Pt₃Se₄ (0001) surface (R-3m) by r2SCAN+rVV10 → E_surf 0.29 J m-2
SrB₄O₇ (Pmn2₁) by hybrid DFT (HSE06) → computed band gap 9.22 eV [experiment: optical gap 10.33 eV (orthorhombic Pmn21, optical absorption edge)]
Sn₃MnCd₄Ag₈Se₁₂S₄ (Cm) by r2SCAN+rVV10 → computed band gap 0.00 eV
Sn₂Ni (Pnnm) by DFT (r2SCAN) → volume per atom 20.9 Å³/atom